[DFT-PBEsol] OsMn₂Al₃ (space group #123): cell volume per atom = 12.9 Å^3/atom
[SevenNet-l3i5+D3(BJ) (machine-learned potential)] C₂₂H₁₈O₂ (space group #2), at 4 GPa: cell volume per atom = 7.5 Å^3/atom; vs experimental value: C22H18O2 (P-1) at ambient pressure: volume = 9.35 Å³/atom (100 K, diffraction)
[DFT (r2SCAN)] Sr₂ZrPdO₆ (space group #123), P4/mmm order with 67% unlike pairs: cell volume per atom = 13.2 Å^3/atom
[DFT-PBEsol] Y4PtAl3 (space group Pmm2), -4.5% biaxial strain in the (010) plane: cell volume per atom = 22.1 Å^3/atom
[DFT (r2SCAN)] Ti₂NbSiGe₅ (space group #5), at 8 GPa: cell volume per atom = 14.8 Å^3/atom
[PET-OMat-S (machine-learned potential)] LaScSb (space group I4/mmm): cell volume per atom = 28.9 Å^3/atom
[PET-MAD-S 1.6+D3(BJ) (machine-learned potential)] In7NP6 (space group I-4m2): cell volume per atom = 23.6 Å^3/atom
[MACE-MPA-0 (machine-learned potential)] La₂Zn₅Al₃ (space group #115), at 4.5 GPa: cell volume per atom = 19.2 Å^3/atom